DFT results

r2SCAN meta-GGA run on ScMn6GaSn5 (P-6m2) finished: crystallographic density Dx = 7.28 g/cm3, formation energy ΔEcp relative to the most competing phases = 9 meV per atom, energy of cohesion = 3.45 eV/atom, Fermi-level density of states = 0.61 per eV per atom
HSEsol run on Sr8CaHg7S16 (P-1) finished: magnetic moment = 0.00 μ_B/atom
DFT (PBEsol) run on Zr4Co2In5 (P2/m) finished: magnetic moment = 0.00 μ_B/atom
r2SCAN meta-GGA run on VTc (Pm-3m), (210) surface finished: work function = 4.18 eV
HSE06 hybrid DFT run on scheelite-type BaWO4 finished: E_f = -2.69 eV/atom [observed: formation enthalpy = -407 kcal/mol (298 K)]
r2SCAN+rVV10 run on Ag2Ga2TeSe3 (C2) finished: mean atomic volume = 25.8 Å³ per atom
r2SCAN meta-GGA run on MoCoP2 (P6_3/mmc) finished: magnetic moment = 0.00 μ_B/atom
r2SCAN+rVV10, without spin-orbit coupling, averaged at 300 K, over all directions run on Pb2CoWO6 (C2/m) finished: direction-averaged hole mass = 5.88 m0
r2SCAN meta-GGA run on TiReB (Cmcm), (151) surface finished: surface energy per unit area = 3.39 J/m^2
r2SCAN, against HSE06's band edges run on alpha-PbO2-type SnO2 (Pbcn), Pd_Sn finished: donor ionisation energy (EC − ED) = 2.03 eV, ionization energy of the deepest defect level, measured from the nearer band edge = 1.10 eV
r2SCAN meta-GGA run on Sc14Zr21N28S (R-3), no spin finished: mean atomic volume = 13.1 Å³ per atom
r2SCAN meta-GGA run on Zr3GeO (Cmcm), (132) surface finished: surface energy per unit area = 1.78 J/m^2
r2SCAN meta-GGA run on 10H-ZnS (P6_3mc) finished: elastic shear modulus = 36 GPa, elastic modulus = 93 GPa [observed: ZnS (F-43m): shear modulus = 30.9 GPa (isotropic average of measured elastic constants); ZnS (phase not stated): Young's modulus = 74 GPa]
derived from HSE06, and from the study of self-trapping (r2SCAN+rVV10, with the carrier's self-interaction removed), with any spin-orbit correction run on Sr3Ge2O7 (P2_1/c) finished: calculated bandgap with any SOC correction, minus the depth of the hole polaron level = 3.25 eV
r2SCAN meta-GGA run on CeAuAl3 (I4mm) finished: mean atomic volume = 20.4 Å³ per atom
r2SCAN meta-GGA run on SrLaMgTaO6 (P2_1) finished: magnetic moment = 0.00 μ_B/atom
r2SCAN+rVV10 run on BaRhSb2 (Cmcm) finished: mean atomic volume = 27.0 Å³ per atom
r2SCAN meta-GGA run on MgZrO3 (P21/c), neutral O vacancy, O-rich finished: formation enthalpy = 6.95 eV
HSE06+D3 run on Ga4SiSb2Te (I-42m) finished: magnetic moment = 0.00 μ_B/atom
r2SCAN+rVV10 run on (210)-oriented Zr2In3 surface (P4/m) finished: work function = 4.13 eV
r2SCAN meta-GGA run on Ba4H6O (P42/nmc), (111) surface finished: surface energy per unit area = 0.42 J/m^2
vdW-DF3-opt2 run on GaAsTe (Pnma) finished: crystallographic density Dx = 5.55 g/cm3, formation energy ΔEcp relative to the most competing phases = 42 meV per atom
r2SCAN meta-GGA run on Ni3Pt4Ga (I4/mmm) finished: largest local moment = 0.97 μ_B, magnetisation μ0M = 0.37 T, magnitude of the spin polarisation of the Fermi-level density of states = 57 %, FM stabilisation energy against the most favourable competing order = 9 meV per magnetic atom
a hybrid's calculation of manganese's light (HSE06 ΔSCF on r2SCAN+U's structure, scaled to measurement) run on CdInBr3 (Pnma) finished: photon energy of Mn(II) emission = 1.966 eV